crystal, space group, system, measured, method, remark, result
ZnCu2Zr3, "Fd-3m, cubic", P = 6 GPa, -, GGA-PBEsol, -, lattice constant a 11.57 Å; density 7.998 g/cm³; mean distance to the nearest neighbour 2.641 Å; shortest distance from Zr to its first shell of neighbours 2.798 Å; longest distance from Zr to its first shell of neighbours 3.214 Å; change in volume -4.150 %
Sn2Cu3Ag3, "Pmm2, orthorhombic", -, -, PBE+D3, doubtful: it includes the strain energy of another functional's geometry, energy of formation -0.02 eV/atom
GaYN2, "I4_1/amd, tetragonal", -, -, PET-OMat-S (machine-learned potential), -, energy of formation -0.83 eV/atom
Ni3Pd3FeMn, "P-4m2, tetragonal", +1% (001) biaxial strain, -, GGA-PBEsol, -, volume 12.6 Å³/atom
W3NbSe6Te2, "Pm, monoclinic", +0.8% strain applied along the [010] axis, -, PBE+D3(BJ), -, lattice constant a 5.824 Å; lattice constant b 3.399 Å; lattice constant c 12.96 Å; density 8.893 g/cm³; mean distance to the nearest neighbour 2.573 Å; shortest distance from Te to its first shell of neighbours 2.725 Å
ordered Mg0.5Zn0.5O, "R3m, rhombohedral", -2.4% (0001) biaxial strain, -, GGA-PBEsol, -, volume 11.5 Å³/atom
MgCdHg2Te4, Pmm2, "+1.5% uniaxial strain along [001], other dimensions held", -, HSE06@PBE, -, calculated band gap 0.92 eV
CuS2, Pa-3, started as Pa-3, -, SevenNet-l3i5 (machine-learned potential), doubtful: it includes the strain energy of another functional's geometry, energy of formation -0.10 eV/atom
antiperovskite NiFe3N, -, -1.5% strain applied along the [110] axis, -, BLYP, -, density of states at the Fermi level 0.941 states/eV per atom; spin polarisation near the Fermi level -52.72 %; largest spin moment on one atom 2.301 μB
Ba3TaHf2O9, P4/mmm, -, -, SevenNet-l3i5 (machine-learned potential), -, volume 14.6 Å³/atom
ScInN2, R-3m, "+1.5% uniaxial strain along [0001], other dimensions held", -, GGA-PBE, -, mean distance to the nearest neighbour 2.296 Å; shortest distance from Sc to its first shell of neighbours 2.275 Å; longest distance from Sc to its first shell of neighbours 2.275 Å
Ti2LaCaO6, "Fm-3m, cubic", P = 1.5 GPa, -, PBE+U+SOC, -, volume 12.0 Å³/atom
GeSi2N4, "P2_1/m, monoclinic", -, -, HSE06@PBE, -, calculated band gap 5.22 eV
Ni6PtCoSi8, "Pm, monoclinic", -, -, r²SCAN, doubtful: it includes the strain energy of another functional's geometry, energy of formation -0.50 eV/atom
PbCd4S5, I4/mmm, -, -, GGA-PBEsol, -, volume 21.0 Å³/atom
yavapaiite-type MoBaP2O8, -, +2% (001) biaxial strain, "MoBaP2O8 (C2/m): a = 8.178, b = 5.278, c = 7.802 Å (2 K, high-resolution neutron powder diffraction, on the paper's own axes)", GGA-PBEsol, -, lattice constant a 8.563 Å; lattice constant b 5.372 Å; lattice constant c 7.632 Å; density 4.010 g/cm³; mean distance to the nearest neighbour 1.683 Å; shortest distance from P to its first shell of neighbours 1.519 Å